| Formula | Symmetry | Case | Functional | Computed smallest valence-to-conduction band gap at the same k-point [eV] | experimental value |
|---|---|---|---|---|---|
| trigonal ordered AlAs0.25Sb0.75 | P3m1 | (11-20) face, 10.6 Å film | PBEsol+D3(BJ) | 1.301 | - |
| Cd2HgTe3 | Cmc21 | (100) surface, 13.8 Å film | HSE06 | 1.681 | - |
| tetragonal KAuC2 | P4/mmm | (110) face, 9.0 Å film | BEEF-vdW | 2.136 | - |
| orthorhombic Ag2GeS2Se | Cmc2_1 | (100) face, 5.9 Å film | GW (G0W0 from PBEsol) | 3.139 | - |
| hexagonal K3Bi | P63/mmc | (0001) surface, 21.7 Å film | HISS+SOC | 0.255 | - |
| CdHgSe2 | Cm | (010) surface, 10.8 Å film | mBEEF | 1.060 | - |
| tetragonal Cu2AlBSe4 | I-4 | (100) face, 10.8 Å film | HSE06 | 1.426 | - |
| orthorhombic CaTiN2 | Pmmn | - | HISS | 2.530 | - |
| trigonal ordered Mg0.5Cd0.25Zn0.25Se | P3m1 | - | HSE06 | 2.270 | - |
| NaCuC2 | P4/mmm | (110) surface, 7.9 Å film | HLE17 | 2.543 | - |
| tetragonal ordered In0.25Ga0.25Al0.5P | I-42m | (100) face, 11.1 Å film | HSE06 | 2.004 | - |
| tetragonal SrMg2Sn2 | P4/nmm | (100) face, 7.1 Å film | HSE06 | 0.544 | - |
| RbTlI2 | R3m | (11-20) surface, 12.3 Å film | HISS | 3.811 | - |
| orthorhombic LaTaN2O | Pbcm | - | PBEsol | 1.454 | LaTaN2O (alloy, Imma): band gap 2.0 eV (optical measurement) |
| BaCdS2 | Pnma | - | HSE06 | 2.697 | - |
| ZnTe | Pmmn | (100) surface, 8.6 Å film | HSE06 | 2.654 | bulk ZnTe (zinc blende, F-43m): band gap 2.25 eV |
| Ag2ClBr | I-42d | (110) surface, 8.5 Å film | MS2 | 1.868 | - |
| orthorhombic cesium metavanadate | Pbcm | (010) face, 12.1 Å film | HSEsol | 4.543 | - |
| orthorhombic mercury selenide | Pnma | - | HLE16 | 1.124 | HgSe (F-43m): band gap 0.0 eV (zero-gap material) |
| Hf3S2SeTe3 | R3 | sheet, 2 layers | HSE06+D3(BJ) | 1.228 | - |
| rhombohedral KTO | R-3 | - | r2SCAN+rVV10 | 5.235 | KTaO3 (Pm-3m): smallest direct gap 4.35 eV (single crystal, spectroscopic ellipsometry) |
| monoclinic Zn2Ge3O8 | C2/m | - | HSE06 | 4.277 | - |
| orthorhombic RbAgO2 | Cmcm | (100) face, 9.3 Å film | HSE06 | 2.798 | - |
| rhombohedral NaYTl2Cl6 | R-3 | (11-20) face, 11.3 Å film | HISS | 5.181 | - |